Calculated properties

monoclinic Cd₂Ta₂O₇ in C2/m
functional: r2SCAN-L
computed band gap: 3.40 eV
experimental value: Cd2Ta2O7 (Fd-3m): band gap = 3.35 eV

CuGe3As4 in Pmn21, (010) surface, 13.3 Å film
functional: r2SCAN+D3(BJ)-ATM
mean density of states in a window of roughly ±0.2 eV centred on E_F: 0.353 states/eV per atom

rhombohedral LuOH in R3̄m
functional: DFT (PBEsol)
conduction-band effective mass: 0.69 m_e

hexagonal CoS
functional: hybrid DFT (HSE06)
mean density of states in a window of roughly ±0.2 eV centred on E_F: 0.343 states/eV per atom
mean magnitude of the group velocity on the Fermi surface: 5.769 10⁵ m/s

monoclinic HfGeN₂O in Cm, point defect S_{N} (next to 2 Ge and 1 Hf), site fraction 1/14
functional: DFT (r2SCAN)
substitution energy E_sub: 0.88 eV

TaIrGe in F-43m
functional: DFT (LDA)
computed largest gap near E_F: 0.865 eV
computed energy separation between the highest filled and lowest empty states: 0.865 eV
experimental value: band gap = 1.64 eV (cubic half-Heusler (LiAlSi-type), ceramic, 300 K, UV-vis diffuse reflectance)

rhombohedral CsIBr₂(101̄0) slab in R3̄m, slab thickness = 14.8 Å
functional: r2SCAN+D4+SOC
CBM depth below vacuum: 3.84 eV

hexagonal Li₃PdGa₂Al₃ in P6̄2m
functional: hybrid DFT (HSE06)
volume: 15.5 Å^3/atom

Ni3P, (001) film, about 10 Å thick
functional: hybrid DFT (HSE06)
computed band gap: 0.00 eV

CsNaHgF6 in P312
functional: SevenNet-l3i5 (machine-learned potential)
softest optical mode frequency at q = 0 (negative if unstable): 42.45 1/cm

rhombohedral YCo₂Zn(112̄0) slab in R3m, slab thickness = 8.0 Å
functional: hybrid DFT (HSE06)
computed band gap: 0.00 eV

monoclinic La₆C₂N(010) slab in C2/m, slab thickness = 3.6 Å
functional: vdW-DF-C09
remark: doubtful: it includes the strain energy of another functional's geometry
surface energy: 1.12 J/m^2

orthorhombic PbTe in Cmcm
functional: WC
computed band gap: 0.00 eV
experimental value: PbTe (cubic, Fm-3m): band gap = 0.31 eV (298 K)

CoSeBr in C2/m, sheet, 2 layers
functional: HISS
ionization energy: 6.79 eV

tetragonal Pb₃SnSe₄ in P4/mmm
functional: DFT (r2SCAN)
volume: 29.0 Å^3/atom

tetragonal Sc₂TiRh₃(101) slab in P4/mmm, slab thickness = 11.9 Å
functional: DFT (r2SCAN)
surface energy: 2.10 J/m^2

monoclinic TaSn₂SSe₅ in Cm, ultrathin sheet, 2 layers thick
functional: rev-vdW-DF2
vacuum work function: 5.54 eV

tetragonal Ca₂Zn₄Ga₃Si in P4̄m2, point defect In_{Zn} (site 3 of 3), site fraction 1/12
functional: DFT (LDA)
mean density of states in a window of roughly ±0.4 eV centred on E_F: 0.306 states/eV per atom

monoclinic MgFeF₄(001) slab in C2/c, slab thickness = 5.3 Å
functional: DFT (PBEsol)
magnetic moment: 0.67 μB/atom

tetragonal Sc₈InS₄ in I4/m, point defect V_{S} (q = 0), vs. pure elements, 26 atoms/cell
functional: MACE-MPA-0 (machine-learned potential)
formation energy: 3.94 eV

orthorhombic RuAgCuO₄ in Imma
functional: DFT (LDA)
mean density of states in a window of roughly ±0.4 eV centred on E_F: 0.721 states/eV per atom
maximum atom-resolved spin moment: 0.008 Bohr magnetons

hexagonal CsVCl₃(112̄0) slab in P6₃/mmc, slab thickness = 14.4 Å
functional: HSEsol
remark: not the ground state
maximum atom-resolved spin moment: 2.636 Bohr magnetons

AuCu2SiS4 in I-42m, (100) surface, 5.4 Å film
functional: DFT (r2SCAN)
mean density of states in a window of roughly ±0.2 eV centred on E_F: 0.860 states/eV per atom

hexagonal ordered TaSe₁.₅Te₀.₅ in P6̄m2, point defect V_{Se} (q = 0) (site 2 of 3), 36-atom simulation cell
functional: SG4
mean density of states in a window of roughly ±0.4 eV centred on E_F: 0.679 states/eV per atom

tetragonal MgTiTa in P4/nmm, point defect Al_{Mg}, doped with 5.56% aluminum
functional: r2SCAN+SOC
mean density of states in a window of roughly ±0.4 eV centred on E_F: 0.901 states/eV per atom

trigonal Hf₂Zr₃N₄(101̄1) slab in P3̄m1, slab thickness = 8.2 Å
functional: DFT (r2SCAN)
mean density of states in a window of roughly ±0.2 eV centred on E_F: 0.370 states/eV per atom

Ni3Sb in I4/mmm, (100) surface, 7.3 Å film
functional: DFT (PBEsol)
vacuum work function: 4.73 eV

tetragonal ScNi₂B₂C(100) slab in I4/mmm, slab thickness = 6.7 Å
functional: vdW-DF3-opt2
vacuum work function: 4.64 eV

rhombohedral ZnIn₂SnO₆ in R3, point defect Snᵢ (q = 0), vs. pure elements, 40 atoms/cell
functional: hybrid DFT (HSE06)
remark: doubtful: it includes the strain energy of another functional's geometry
formation energy: 6.56 eV

monoclinic InGa₅Te₄S₂ in Cm
functional: r2SCAN+D4
computed minimum direct energy gap: 1.264 eV

orthorhombic Ag₂CuAl₂(010) slab in Imm2, slab thickness = 5.6 Å
functional: SCAN+rVV10
vacuum work function: 4.34 eV

monoclinic Ga₂AlBAs₄(010) slab in Cm, slab thickness = 7.7 Å
functional: optPBE-vdW
ionization energy: 5.24 eV